| crystal | symmetry | method | volume [Å³ per atom] | expt. |
|---|---|---|---|---|
| TaBO4 | I41/amd | r²SCAN+rVV10 | 8.8 | volume 8.82 Å³/atom (diffraction) |
| Nd2Sn2O7 | Fd-3m | r²SCANh | 13.5 | - |
| monoclinic Tl₂MnCl₄ | P2₁/m | r²SCAN+rVV10 | 28.5 | - |
| trigonal Y₃GeS₂ | P3̄m1 | r²SCAN | 22.8 | - |
| orthorhombic Ba₂YInSe₅ | Cmc2₁ | r²SCAN | 30.4 | volume 29.37 Å³/atom (153 K, diffraction) |
| monoclinic GeMoO₄ | C2/m | GGA-PBEsol | 10.1 | - |
| orthorhombic Sr₃Ni₇N₄ | Immm | r²SCAN | 15.8 | - |
| rhombohedral Rh₂Pd₃ | R3̄m | GGA-PBEsol | 14.1 | - |
| Gd3AlS6 | Cmc21 | r²SCAN | 23.4 | - |
| Hg3BeTe4 | I-42m | r²SCAN+rVV10 | 31.0 | - |
| Sc5NbN4 | C2/m | r²SCAN | 13.7 | - |
| monoclinic TlAgHgSe₃ | Cm | r²SCAN+rVV10 | 28.8 | - |
| monoclinic Ag₂CuGaO₄ | P2/m | r²SCAN+U | 11.8 | - |
| tetragonal zircon bismuth vanadium tetraoxide | - | r²SCAN | 14.3 | volume 14.63 Å³/atom (diffraction) |
| monoclinic ordered ZnSnSb₁.₅As₀.₅ | C2 | r²SCAN+rVV10 | 29.5 | - |
| orthorhombic Ca₂PO₃N | Pnma | r²SCAN | 12.3 | - |